Within optB88-vdW, Nb4AlN5 (C2/m) (-3% biaxial strain in the (100) plane) is found to have a near-Fermi-level density of states (DOS, window half-width ≈ 0.2 eV) of 0.336 states/eV per atom. Within r²SCAN+rVV10, GaAlNAs (R3m) is found to have a cell volume per atom of 16.7 A^3/atom. Within HSE06, In8TeSSe6 (No. 156) is found to have a calculated VBM–CBM gap of 1.01 eV. Ru2NbTa (No. 139) (at a pressure of 5 GPa) was studied in PET-MAD-S 1.6 (machine-learned potential) (remark: doubtful: it relaxed to a cell whose proportions differ from the given one's by over 8%), where its cell volume per atom equals 15.4 A^3/atom. Be3CdSeTe3 (No. 25) was studied in MACE-MPA-0 (machine-learned potential) (remark: without LO-TO splitting), where its highest-frequency Γ mode without LO–TO splitting equals 517 cm-1. Within PBE, CrFeO3 (R32) is found to have an electron effective mass of 2.84 mₑ. Within SCAN, cubic perovskite SnSrO3 is found to have a cell volume per atom of 13.4 A^3/atom. Experimentally, SnSrO3 (Pnma) has a volume of 13.07 Å³/atom (diffraction). V2O5 (No. 59) (ε_[100] = -1%, uniaxial) was studied in PET-OMAD-S (machine-learned potential) (remark: doubtful: it relaxed to a cell whose proportions differ from the given one's by over 8%), where its strain-induced change in total energy equals 0.700 meV atom⁻¹ and its applied uniaxial stress (σ > 0 for tension) equals -1.658 GPa. Within PBE+U, Sn2Cu2Gd (No. 129) is found to have a calculated lowest unoccupied minus highest occupied band energy on the Brillouin-zone sampling grid (can exceed the band gap, 0 if smaller than 0.1 eV) of 0.00 eV. Sc2SrB2O7 (No. 155) was studied in MACE-MPA-0+D3(BJ) (machine-learned potential), where its elastic stiffness c44 equals 7.35 GPa and its Hill-averaged Poisson ratio equals 0.389. Within PET-MAD-S 1.6 (machine-learned potential), Zn4Cd2PbSnTe8 (No. 6) ((010) in-plane biaxial strain of +2.4%) is found to have a cell volume per atom of 33.8 A^3/atom. Within EAM (force field), Ni3PdCo2Fe2 (No. 25) ((001) in-plane biaxial strain of +1%) is found to have a cell volume per atom of 11.8 A^3/atom. Within vdW-DF2, VWO4 (No. 65) (NM calculation) is found to have a near-Fermi-level density of states (DOS, window half-width ≈ 0.4 eV) of 0.733 states/eV per atom and a ΔE with respect to the FM-initialized state of 342.8 meV per V atom. Bi2Sr3O8 (No. 166) was studied in PBE, where its electron effective mass equals 0.28 mₑ. Ni3PdGe4 (No. 6) (ε_[100] = -1%, uniaxial) was studied in PBEsol, where its lattice constant a equals 5.371 Å, its lattice parameter b equals 3.492 Å, its length of lattice vector c equals 5.884 Å, its density ρ equals 8.622 g cm⁻³, its nearest-neighbor distance averaged over all atoms equals 2.361 Å and its shortest Ge–X distance (X in the first shell) equals 2.297 Å. Within PBEsol, Fe3Ru3Gd2Si4 (No. 10) (remark: doubtful) is found to have a magnetization M of 0.83 μ_B/atom.